Calculated properties

## AsPS3 [P2_1/c], freestanding sheet, 1 layer thick
PBE+D3(BJ) results
calculated lowest direct bandgap: 2.332 eV

## ordered Si0.5Ge0.5 [Pmma], (100)-oriented surface, film thickness: 7.9 Å, termination: H
HSE06@PBE results
calculated lowest direct bandgap: 1.891 eV

## CuPt-ordered InGaP2 [R3m], (11-20) surface, 8.0 Å film
PBE0@PBE results
calculated lowest direct bandgap: 2.937 eV
experimental value: bulk InGaP2 (R3m): band gap 1.8 eV (spontaneously ordered sample, approximate value)

## BaSeS [Cc]
DFT-PBE results
calculated lowest direct bandgap: 1.125 eV

## BaAgAs [P63/mmc], (11-20) surface, 4.5 Å film
optB88-vdW results
calculated lowest direct bandgap: 0.740 eV

## zinc-blende HgSe [F-43m], (110) surface, 4.3 Å film
DFT (LDA) results
calculated lowest direct bandgap: 1.067 eV
experimental value: bulk HgSe (F-43m): band gap 0.0 eV (zero-gap material)

## Na2HCl [R-3m], (11-20) surface, 3.7 Å film
HSE06@PBE results
calculated lowest direct bandgap: 4.522 eV

## PbSe, thin film exposing the (001) face, about 9 Å thick, with germanium in place of the outermost lead
DFT (LDA) results
calculated lowest direct bandgap: 0.583 eV

## Ag2CO3 [P2_1/m], (001)-oriented surface, 4.9 Å thin film
DFT-PBE results
calculated lowest direct bandgap: 1.949 eV

## rutile SnO2, (100)-oriented surface, 14.5 Å thin film
HSE06@PBE results
calculated lowest direct bandgap: 2.710 eV
experimental value: bulk SnO2 (P42/mnm): band gap 3.5 eV (approximate)

## monoclinic AlGaO3, (100)-oriented surface, 11.8 Å thin film
HSE06@PBE results
calculated lowest direct bandgap: 5.112 eV
experimental value: AlGaO3 (alloy, R-3c): band gap 6.45 eV (film, XPS energy-loss onset)

## Ga2AlN3 [Immm], (010)-oriented surface, 6.2 Å thin film
DFT (LDA) results
calculated lowest direct bandgap: 0.728 eV
experimental value: Ga2AlN3 (alloy, P63mc): band gap 4.09 eV (film, photoluminescence peak)